{"compound": "B2 RhFe", "space_group": "Pm-3m", "system": "(110)-oriented surface, 8.4 Å slab", "method": "DFT-PBEsol", "work function [eV]": 4.94}
{"compound": "SnCuAg", "space_group": "I4/mmm", "system": "(001)-oriented surface, 6.3 Å slab", "method": "PET-MAD-S 1.6 (machine-learned potential)", "surface energy [J/m²]": 0.49}
{"compound": "Zn4TeSe2S", "space_group": "P-42m", "method": "DFT-r2SCAN", "formation energy [eV per atom]": -0.78}
{"compound": "Li4SrSe2I2", "space_group": "P4/mmm", "system": "neutral Li vacancy, 36-atom cell", "method": "DFT-PBEsol", "mean outward shift of the defect site's first shell of neighbours [Å]": 0.751, "largest shift of a host atom [Å]": 0.904}
{"compound": "Cd6SeS5", "space_group": "Cm", "method": "PET-OMAD-S+D3(BJ) (machine-learned potential)", "shear modulus (Hill average) [GPa]": 14.82, "Young's modulus (Hill average) [GPa]": 41.25, "highest zone-centre vibration of the computed cell [cm⁻¹]": 301.7, "energy of mixing from CdSe and CdS in the F-43m structure [meV/atom]": 1.913, "Poisson's ratio (Hill average)": 0.391, "longitudinal speed of sound in a polycrystal [km/s]": 4.013}
{"compound": "Co2NiSi6", "space_group": "P-3m1", "system": "(11-20)-oriented surface, 7.5 Å slab", "method": "DFT-r2SCAN", "density of states within about 0.2 eV of the Fermi level [states/eV per atom]": 0.509}
{"compound": "Cd4HgTe5", "space_group": "I-4", "system": "(100) surface, 15.4 Å film", "method": "DFT-PBEsol", "ionization energy [eV]": 5.13}
{"compound": "LaYAl2O6", "space_group": "R32", "system": "neutral Al vacancy, 40-atom cell", "method": "DFT-PBE", "mean outward shift of the defect site's first shell of neighbours [Å]": 0.145, "largest shift of a host atom [Å]": 0.621}
{"compound": "ordered Ta0.5Nb0.5", "space_group": "Cmmm", "system": "(010)-oriented surface, 9.3 Å slab", "method": "optB88-vdW", "density of states within about 0.2 eV of the Fermi level [states/eV per atom]": 1.287}
{"compound": "ordered Ta0.5Nb0.5P", "space_group": "Cm", "method": "revPBE", "density of states within about 0.4 eV of the Fermi level [states/eV per atom]": 0.222}
{"compound": "BiSbSTe2", "system": "sheet", "method": "DFT-HSE06", "ionization energy [eV]": 5.54}
{"compound": "BaSrTiSnO6", "space_group": "Pmmm", "method": "PBE0", "remark": "doubtful: it includes the strain energy of another functional's geometry", "energy of mixing from Ba2TiSnO6 and Sr2TiSnO6 in the P4/mmm structure [meV/atom]": 3.208}
{"compound": "fluorite-type CuAl2", "system": "(111)-oriented surface, 16.5 Å slab", "method": "DFT (LDA)", "density of states within about 0.2 eV of the Fermi level [states/eV per atom]": 0.423}
{"compound": "CoIrRu2", "space_group": "P3m1", "system": "Au atom occupying a Ru lattice site (site 2 of 6), 16.7% Au doping", "method": "DFT-PBE", "lattice constant a [Å]": 2.716, "lattice constant c [Å]": 25.79, "mean distance from the doped site to its 12 nearest neighbours [Å]": 2.814, "change in volume per atom [%]": 2.606}
{"compound": "bcc Fe", "space_group": "Im-3m", "system": "(110)-oriented surface, 8.0 Å slab", "method": "PW91", "magnetic moment [μB per atom]": 2.38}
{"compound": "Na2SeO4", "space_group": "Fddd", "method": "MACE-MPA-0 (machine-learned potential)", "volume [Å³ per atom]": 14.7, "measured": "volume = 13.94 Å³/atom (diffraction)"}
{"compound": "ScSbSeTe2", "space_group": "R3m", "system": "sheet, 3 layers", "method": "PBE+D3(BJ)", "remark": "doubtful", "work function [eV]": 5.64}
{"compound": "BAl2P2As", "space_group": "Imm2", "system": "(100) surface, 5.5 Å film", "method": "PBE+D3(BJ)", "calculated band gap [eV]": 0.25}
{"compound": "Bi2OSe2", "system": "neutral Bi vacancy defect (4-fold site) in a sheet, supercell of 20 atoms", "method": "DFT-PBE", "remark": "doubtful: the moment doesn't fit the electron count, so bands are partly filled on this k-mesh", "net spin moment of the cell [μB]": 0.752, "largest spin moment on one atom [μB]": 0.192}
{"compound": "InSc5N6", "space_group": "Cmmm", "system": "neutral N vacancy defect (site 1 of 4), 24-atom cell, chemical potentials of the pure elements", "method": "MACE-MPA-0 (machine-learned potential)", "formation energy [eV]": 1.90}
{"compound": "SiO2", "space_group": "I41/amd", "system": "(100)-oriented surface, 5.3 Å slab", "method": "DFT-PBE", "mean distance to the nearest neighbour [Å]": 1.694, "distance between the film's outermost nuclei [Å]": 4.124, "shortest distance between two atoms [Å]": 1.635}
{"compound": "GeSi2", "space_group": "P3m1", "system": "Sb substituting for Ge (site 1 of 4), 1 in 12", "method": "GFN1-xTB (tight binding)", "calculated widest gap near the Fermi level [eV]": 0.397, "calculated gap between filled and empty levels [eV]": 0.000}
{"compound": "Ta", "system": "(001) film, about 13 Å thick, with Fe for the outermost Ta", "method": "DFT-PBEsol", "work function [eV]": 4.32}
{"compound": "CuAu2Pt3", "system": "(100) film, ≈9-Å-thick layer with the outermost Au substituted by In, indices in the ordered crystal's lattice basis", "method": "DFT-PBEsol", "work function [eV]": 4.66}
{"compound": "VNbSnS6", "space_group": "Cm", "system": "neutral S vacancy defect (next to 2 Nb and 1 Sn), 27-atom cell, chemical potentials of the pure elements", "method": "DFT (LDA)", "remark": "doubtful: it includes the strain energy of another functional's geometry", "formation energy [eV]": 1.60}
{"compound": "GaAl3O6", "space_group": "R3", "method": "DFT-HSE06", "calculated widest gap near the Fermi level [eV]": 6.408, "calculated gap between filled and empty levels [eV]": 6.408, "measured": "GaAl3O6 (alloy, R-3c): band gap = 7.88 eV (film, XPS energy-loss onset)"}
{"compound": "rutile MoO2", "method": "DFT-PBEsol", "remark": "doubtful", "density of states within about 0.2 eV of the Fermi level [states/eV per atom]": 0.425, "spin polarisation near the Fermi level [%]": 43.03}
{"compound": "ordered Zr0.75Ti0.25Te2", "space_group": "P2/m", "method": "PBE+D3(BJ)", "remark": "doubtful", "volume [Å³ per atom]": 27.3}
{"compound": "D03 GaFe3", "system": "(110)-oriented surface, 6.0 Å slab", "method": "DFT-PBEsol", "work function [eV]": 4.81}
{"compound": "cerussite (PbCO3)", "space_group": "Pnma", "system": "(010)-oriented surface, 7.7 Å slab", "method": "HSE06@PBE", "calculated smallest direct gap [eV]": 5.133, "measured": "bulk PbCO3 (Pnma): band gap = 4.4 eV"}
{"compound": "TaCrO4", "space_group": "Cmmm", "system": "(010)-oriented surface, 6.6 Å slab", "method": "DFT-PBEsol", "surface energy [J/m²]": 0.60}
{"compound": "monoclinic Co3Se4", "method": "DFT-PBEsol", "density of states at the Fermi level [states/eV per atom]": 0.765, "spin polarisation near the Fermi level [%]": -16.56, "largest spin moment on one atom [μB]": 0.186}